Calculated properties

Formula	Space group	System	Functional	Remark	Calculated bandgap energy [eV]	measured
Cd2HgS2Se	Imm2	-	HSE06@PBE	-	1.13	-
ZnGeN2	P21/c	+0.75% biaxial strain in the (001) plane	DFT-PBEsol	-	1.54	unstrained ZnGeN2 (Pna21): band gap = 3.2 eV
ZrSeTe	-	isolated sheet	DFT-HSE06	-	0.47	-
MnAsTe3	C2/m	-	r2SCAN+rVV10	-	0.00	-
orthorhombic CsRbIn2BrCl5	Imm2	-	DFT-PBEsol	-	1.07	-
tetragonal Ba2BiTaO6	P4/mmm	-	vdW-DF2	-	0.00	Ba2BiTaO6 (R-3): band gap = 3.2 eV (film, 40 nm, optical absorption)
rhombohedral ScCdInO4	R3m	at 7.5 GPa	DFT-r2SCAN	-	1.86	-
hexagonal WN2	P-6m2	-1% uniaxial strain along [1-100]	optB88-vdW	-	1.05	-
rhombohedral In2PSb	R-3m	-	DFT-PBE	-	0.00	-
cubic Ge5SiN8	F-43m	-1% biaxial strain in the (001) plane	HSE06@PBE	-	2.98	-
orthorhombic CsCuCl2	Cmcm	-	DFT-r2SCAN	-	2.45	-
tetragonal LiSr2LaTi4O12	I4/mmm	-	DFT-PBE	-	2.00	-
cubic perovskite CsCdCl3	-	+3% biaxial strain in the (001) plane	PBE0@PBE	-	3.75	unstrained CsCdCl3 (P63/mmc): optical gap = 4.75 eV (optical absorption)
cubic ZnO	F-43m	-	GW (G₀W₀@PBE)	-	1.58	band gap = 3.27 eV (zinc blende)
tetragonal perovskite SrZrO3	-	+1.6% uniaxial strain along [001], other dimensions held	BLYP	-	3.48	-
monoclinic SrC2N2S2	C2/c	-2.4% uniaxial strain along [010], other dimensions held	HSEsol	-	4.75	-
rhombohedral CdZnSeTe	R3m	-3.6% biaxial strain in the (10-10) plane	optB88-vdW	-	0.50	-
trigonal MgSnN2	P3m1	-	HSE06+D3(BJ)	-	0.73	MgSnN2 (alloy, Fm-3m): band gap = 2.3 eV
rhombohedral BVGe2	R3m	-	DFT-PBEsol	not the ground state	0.00	-
orthorhombic PbHf3C2Ge2	Cmm2	-	DFT-r2SCAN	-	0.00	-
HfZrSe4	-	isolated sheet, +3% uniaxial strain along a shortest lattice vector, other dimensions held	DFT-HSE06	-	1.16	-
tetragonal SrAgSeH	P4/nmm	on the lattice of SrAgSeF	HSE06@PBE	-	2.00	-
Ga3Sb3N4As2	Cm	-	DFT-r2SCAN	doubtful: so small a gap may close between the k-points	0.06	-
monoclinic PtLiAu2	P2/m	-	DFT-PBE	-	0.00	-